Simulation summary

formula  symmetry  case  measured  functional  result
La3BN4  #167  -  -  r²SCANh  E_f -1.53 eV/atom
magnesium alanate  #164  -  -  vdW-DF-cx  work function difference ΔΦ between the two faces of a free-standing layer 0.00 eV
NaLiSO4  Cc  -  -  hybrid DFT (HSE06)  E_f -1.92 eV/atom
Ba3Bi2TeO9  #164  -  -  hybrid DFT (HSE06)  theoretical E_g 2.99 eV
chalcopyrite silver aluminum selenide  -  -  band gap 2.55 eV  r²SCAN+rVV10  theoretical E_g 1.77 eV
Na2SrTa2O7  #139  -  -  DFT (r2SCAN)  theoretical E_g 2.61 eV
Cr3GaC  #221  -  -  DFT (r2SCAN)  largest site-resolved magnetic moment 2.11 Bohr magnetons; saturation magnetisation μ_0M_s 1.39 T; magnitude of the spin polarisation P at the Fermi energy 1 %; energy change from FM to the most stable non-FM ordering 17 meV per magnetic atom
Ta5GeC4  #166  spin polarization neglected  -  DFT (r2SCAN)  ρ_calc 13.67 g/cm³; atomization energy per atom 7.99 eV/atom; Fermi-level density of states 0.36 per eV per atom